ordered Zr₀.₅Ti₀.₅C (space group C2/m); GGA-PBE (remark: doubtful: it includes the strain energy of another functional's geometry); ΔH_f -0.83 eV/atom
antimony telluroiodide (SbTeI) (space group P2₁/c); PBE+D4 (remark: doubtful: it includes the strain energy of another functional's geometry); ΔH_f -0.33 eV/atom [observed: SbTeI (C2/m): formation enthalpy = -55.9 kJ/mol, or -0.193 eV per atom (at 298 K, by electromotive force measurements)]
LiHP₂O₆ (space group R32); PBE+D3; ΔH_f -1.47 eV/atom
CaHgAs (space group P6₃/mmc); DFT-LDA; ΔH_f -0.73 eV/atom
B₃NPAs (space group P3m1); PET-MAD-S 1.6 (machine-learned potential); ΔH_f -0.10 eV/atom
CaCdO₂ (space group P4/mmm); GGA-PBEsol; ΔH_f -2.09 eV/atom
Sn3CGe2 (space group P3m1); GGA-PBEsol; ΔH_f 0.49 eV/atom
Li₂NaBi (space group Fm3̄m); PET-OMat-S (machine-learned potential); ΔH_f -0.48 eV/atom
ordered In₀.₄Sc₀.₂Al₀.₄N (space group R3m); PET-OMat-S (machine-learned potential); ΔH_f -0.79 eV/atom
zinc germanium nitride (ZnGeN₂) (space group R3̄m); PET-OMat-S (machine-learned potential); ΔH_f 0.18 eV/atom
La₃Si₂N₃O₄ (space group I4̄m2); GGA-PBEsol; ΔH_f -2.33 eV/atom
Hf₃Zr₃AlPb (space group R3̄); GGA-PBEsol; ΔH_f -0.18 eV/atom
Ba3Zr2TiO9 (space group P4/mmm); MACE-MPA-0 (machine-learned potential); ΔH_f -3.31 eV/atom
ScFeGe (space group P6̄2m); GGA-PBE (remark: doubtful: it includes the strain energy of another functional's geometry); ΔH_f -0.52 eV/atom
NiCoRuAl₃ (space group P4mm); r²SCAN (remark: doubtful: it includes the strain energy of another functional's geometry); ΔH_f -0.66 eV/atom
TiMo (space group Pm3̄m); GGA-PBE; ΔH_f -0.03 eV/atom
Pt₃Fe (space group C2/m); MACE-MPA-0 (machine-learned potential); ΔH_f -0.16 eV/atom [observed: Pt3Fe (Pm-3m): formation enthalpy = -82.6 kJ/mol (give or take 0.024)]
Rb₂InScSe₄ (space group I4̄2m); GGA-PBEsol; ΔH_f -1.17 eV/atom
Sc₄Te₃ (space group R3̄m); DFT-LDA; ΔH_f -1.00 eV/atom
Sn₃SSe₅ (space group P3m1); r²SCAN (remark: doubtful: it includes the strain energy of another functional's geometry); ΔH_f -0.42 eV/atom
MoBiI (space group P6̄m2); r²SCAN (remark: doubtful: it includes the strain energy of another functional's geometry); ΔH_f 0.41 eV/atom
Cu2HgSnS4 (space group I-42m); SevenNet-0 (machine-learned potential); ΔH_f -0.30 eV/atom
211 MAX phase Zr₂AlC; rev-vdW-DF2; ΔH_f -0.75 eV/atom
BaPbSn₂O₆ (space group P4/mmm); GGA-PBEsol; ΔH_f -1.87 eV/atom
Pb₆S₃SeTe₂ (space group C2/m); GGA-PBEsol (remark: doubtful: it includes the strain energy of another functional's geometry); ΔH_f -0.46 eV/atom
La₂OsCo₃ (space group P6₃/mmc); GGA-PBE; ΔH_f -0.05 eV/atom
ordered NiGe₀.₂₅Si₀.₇₅ (space group R3); DFT-LDA; ΔH_f -0.34 eV/atom
B2 cesium bromide; GGA-PBE; ΔH_f -1.84 eV/atom [observed: formation enthalpy = -395 kJ/mol, or -2.05 eV/atom (298 K)]
AgAuNi₂O₄ (space group P6₃/mmc); PBE+U; ΔH_f -0.84 eV/atom
RuRh (space group R3̄m); MACE-MPA-0 (machine-learned potential); ΔH_f 0.07 eV/atom
ordered In₀.₅Ga₀.₅N (space group P3m1); BLYP; ΔH_f -0.20 eV/atom
SnTiSi₂O₈ (space group Cmmm); GGA-PBEsol (remark: doubtful: it includes the strain energy of another functional's geometry); ΔH_f -2.54 eV/atom